trigonal SnPt₂SSe₅ (P3m1), ε_biax = +3% in the (0001) plane by r2SCAN+rVV10 -> density of electronic states g(E) within roughly 0.2 eV on either side of the Fermi level 0.125 states/eV per atom
rhombohedral K₄CdCl₆ (R3̄c), ε_biax = +3% in the (0001) plane by mBJ -> calculated minimum direct band gap 6.436 eV
orthorhombic PdPb (Pnma) by GGA-PBEsol -> theoretical density 12.66 g cm⁻³, average nearest-neighbor distance ⟨dNN⟩ 2.761 Å, a-axis lattice constant 6.394 Å, lattice constant b 4.119 Å, c 6.248 Å, average distance from the Pb site to its 6 nearest neighbors 2.817 Å
Mg3CdZn3O7 (R3m), -1.2% biaxial strain in the (0001) plane by r²SCAN -> V/N 12 Å³ per atom
orthorhombic CdZn₃S₂Se₂ (Pmm2) by HSE12s (remark: without LO-TO splitting) -> highest phonon wavenumber at q = 0 (without LO–TO splitting) 312 cm⁻¹
orthorhombic TaSi₃C₄ (Amm2) by GFN1-xTB (tight binding) -> Debye temperature ΘD from the average sound velocity 574.8 K
ε-Bi2O3 (Pccn), +2% uniaxial strain along [100] by HSE -> strong-absorption edge at α = 10 × 10⁴ cm⁻¹ 4.124 eV, reflectivity R(λ = 589 nm) 15.61 %, refractive index at 589 nm 2.306, extinction coefficient at 589 nm 0.000, refractive index at 193 nm 2.452, extinction coefficient at 193 nm 1.541 [observed: unstrained Bi2O3 (P21/c): refractive index = 2.45 (at 589 nm)]
V2Pb (I4/mmm) by WC -> density of electronic states g(E) within roughly 0.2 eV on either side of the Fermi level 0.707 states/eV per atom, average vF 2.883 10⁵ m/s
monoclinic Cs₂BaSn₂Te₄ (C2/m) by HSE -> calculated band-gap energy 1.1 eV
rock-salt NbC (Fm3̄m), ε_biax = +0.8% in the (110) plane by GGA-PBEsol -> density of electronic states g(E) within roughly 0.2 eV on either side of the Fermi level 0.364 states/eV per atom, average vF 8.067 10⁵ m/s, E_strained − E_unstrained 2.818 meV/atom, mean biaxial stress (tension positive) 5.161 GPa
cubic MnAu₂Sn (Fm3̄m), uniaxial [111] strain of +1.5%, laterally clamped by GGA-PBEsol -> average nearest-neighbor distance ⟨dNN⟩ 2.859 Å, shortest Mn–neighbor distance in the first coordination shell 2.857 Å, largest Mn–ligand distance in the first coordination shell 2.910 Å
tetragonal KCoF₃ (P4/mmm) by r²SCAN -> V/N 13 Å³ per atom [observed: KCoF3 (Pm-3m): volume = 13.49 Å³/atom (diffraction)]